Simulation summary

monoclinic LiFeO2 in P2_1 | HSE | E_g^HSE06 4.51 eV
monoclinic FeScRu2O8 in P2/c | HSE | E_g^HSE06 2.24 eV
FeZrO3F2 in C2/c | HSE | E_g^HSE06 2.18 eV
hexagonal La2NiMnO6 in P6_3/mmc | HSE | E_g^HSE06 0.00 eV; vs expt.: La2NiMnO6 (phase not stated): band gap 1.08 eV (direct)
hexagonal KAuTe in P6_3/mmc | HSE | E_g^HSE06 0.00 eV
SrCoO2 in Cmcm | HSE | E_g^HSE06 3.53 eV
tetragonal FeSb2O4 in P4_2/mbc | HSE | E_g^HSE06 1.52 eV
tetragonal Sr2FeRhO6 in P4/mmm | HSE | E_g^HSE06 0.00 eV
CaFe2O4-type NaCr2O4 | HSE | E_g^HSE06 0.12 eV
cubic Hg3MnSe4 in P-43m | HSE | E_g^HSE06 0.64 eV
rhombohedral SrFeO3 in R-3m | HSE | E_g^HSE06 0.83 eV; vs expt.: SrFeO3 (Pm-3m): band gap 0.0 eV (film, ellipsometry)
orthorhombic IrOF4 in C222_1 | HSE | E_g^HSE06 1.92 eV
rhombohedral La2CuFeO6 in R-3 | HSE | E_g^HSE06 1.18 eV
cubic Ba2CuNbO6 in Fm-3m | HSE | E_g^HSE06 2.01 eV
monoclinic Fe3CrO6 in Pc | HSE | E_g^HSE06 3.23 eV
K2Fe6O9 in P-1 | HSE | E_g^HSE06 2.32 eV
cubic LaMn3V4O12 in Im-3 | HSE | E_g^HSE06 1.55 eV
trigonal Sr4MnO5 in P3m1 | HSE | E_g^HSE06 0.94 eV
monoclinic Na3FeO4 in P2/c | HSE | E_g^HSE06 2.45 eV
tetragonal LiOsWO6 in P4_2nm | HSE | E_g^HSE06 1.86 eV
orthorhombic RbCuSb2Se4 in Cmcm | HSE | E_g^HSE06 0.37 eV
orthorhombic FeVSb2O8 in Imm2 | HSE | E_g^HSE06 1.45 eV
monoclinic LaMnO3 in P2_1/c | HSE | E_g^HSE06 1.16 eV; vs expt.: LaMnO3 (orthorhombic perovskite, Pnma): optical gap 1.1 eV (approximate)
monoclinic Ca2CuUO6 in P2/m | HSE | E_g^HSE06 1.61 eV